Simulation summary

Compound  Symmetry  System  Functional  Remark  Result  expt.
EuRhIr  Imma  -  r2SCAN  -  magnetic moment per atom 2.07 Bohr magnetons per atom  -
ZrSnF$_6$  Fm-3m, #225  -  r²SCAN+rVV10  -  formation energy -3.35 eV per atom  -
CuS$_2$Br$_6$  P-1, #2  -  r²SCAN+rVV10  -  mass per unit volume 4.12 g/cc; decomposition energy ΔE$_d$ (compound minus competing phases) 38 meV per atom; cohesive energy per atom 2.26 eV per atom  -
SbAsO$_4$  P2$_1$/m, #11  -  HSE06  -  calculated E$_g$^dir 4.93 eV  -
Li$_4$CaO$_3$  R-3m, #166  -  r2SCAN  -  formation energy -2.27 eV per atom  -
TaRu$_3$C  Pm-3m, #221  -  r2SCAN  -  K$_0$ 313 GPa  -
Cs$_2$TlBiCl$_6$  Fm-3m, #225  -  r²SCAN+rVV10  -  average volume per atom 36.2 Å^3/atom  -
NiGeAs$_2$O$_6$  R3, #146  -  HSE06  -  calculated E$_g$^dir 4.40 eV  -
RuAs  Pnma  -  r2SCAN  -  average volume per atom 15.2 Å^3/atom  -
BaMgMnBi$_2$  P-3m1, #164  -  r2SCAN  -  calculated E$_g$^dir 0.74 eV  -
RbBOF$_2$  Pnma, #62  -  r2SCAN  -  mass per unit volume 3.40 g/cc; cohesive energy per atom 5.27 eV per atom  -
Bi$_2$OClF$_3$  C2/m, #12  -  r2SCAN  -  formation energy -2.05 eV per atom  -
KZnAs  P4/nmm, #129  -  PBE  -  calculated VBM–CBM gap 0.00 eV  -
BaMg$_2$N$_2$  P-3m1, #164  -  r2SCAN  -  mass per unit volume 4.52 g/cc; cohesive energy per atom 3.75 eV per atom  -
Ta2ReCoP2  Pmc21  -  r2SCAN  -  average volume per atom 13.5 Å^3/atom  -
TlNO2  Amm2  -  r2SCAN  -  mass per unit volume 6.16 g/cc; decomposition energy ΔE$_d$ (compound minus competing phases) 152 meV per atom; cohesive energy per atom 3.56 eV per atom  TlNO2 (Pm-3m): density = 5.7 g/cm³ (298 K)
LuYCu$_2$Te$_4$  P2/m, #10  -  r²SCAN with spin-orbit coupling  -  r²SCAN valence-band split-off gap Δ$_{so}$ 0.708 eV; VBM spin splitting (r2SCAN) 0.000 meV; r2SCAN-calculated Rashba SOC parameter α of the VB edge 0.00 eV Å; r2SCAN spin splitting at the conduction band minimum 0.000 meV; r²SCAN conduction-band-edge Rashba constant 0.00 eV Å  -
Ce$_2$SbN  R-3m, #166  -  r2SCAN  -  formation energy -1.26 eV per atom  -
Pt$_3$Ga$_2$Al$_3$  R-3m, #166  -  r2SCAN  -  calculated VBM–CBM gap 0.00 eV  -
half-Heusler ZrPtSn  -  -  PBE0  -  formation energy -1.27 eV per atom  -
CaC2-type barium carbide  -  -  r²SCAN+rVV10  -  formation energy -0.08 eV per atom  formation enthalpy = -74.9 kJ/mol (298.15 K)
CsDyS$_2$  P6$_3$/mmc, #194  -  HSE06  4f levels left out  calculated E$_g$^dir 3.64 eV  -
LiMgCr$_2$O$_7$  P1, #1  -  r²SCAN+U  the magnetic order is undecided  maximum local magnetic moment 0.79 μ_B; saturation magnetic polarisation J$_s$ 0.09 T; energy gain of the FM state over the most stable alternative spin configuration 0.2 meV per magnetic atom  -
Fe$_3$AlO$_6$  Pna2$_1$, #33  -  r2SCAN  -  average volume per atom 10.2 Å^3/atom  -
Cr$_3$VN$_4$  P-6m2, #187  -  PBE  -  K$_0$ 350 GPa  -
LiCa$_4$B$_3$N$_6$  Im-3m, #229  -  HSE06  -  calculated E$_g$^dir 4.19 eV  -
VSb (vanadium antimonide)  Cmcm, #63  -  r2SCAN  -  mass per unit volume 6.82 g/cc; decomposition energy ΔE$_d$ (compound minus competing phases) -19 meV per atom; cohesive energy per atom 3.88 eV per atom; total DOS at the Fermi energy 0.18 per eV per atom  -
Ni$_2$OsIr$_3$  P4/mmm, #123  spin-restricted  r2SCAN  -  G 177 GPa; elastic modulus (E) 449 GPa  -
NaNi4Sb2  R-3m  -  r2SCAN  -  magnetic moment per atom 0.00 Bohr magnetons per atom  -
iron orthosilicate olivine  -  -  r2SCAN  -  calculated VBM–CBM gap 0.41 eV  -
SrCoO3  P42/mnm  -  r²SCAN+U  -  average volume per atom 11.4 Å^3/atom  SrCoO3 (Pm-3m): volume = 11.23 Å³/atom (diffraction)
YFe4Si2  Pnnm  -  PBEsol+DMFT at 600 K with a fixed double counting, paramagnetic  -  DMFT gap in the paramagnetic phase 0.0 eV; mass renormalisation factor within DMFT 3.0; electronic specific heat coefficient γ per formula unit from dynamical mean-field theory 105.3 mJ/(mol K²); max. local √⟨m_z²⟩ (DMFT) 2.17 μ_B; largest screened local moment along one axis from paramagnetic DMFT 1.4 μ_B  -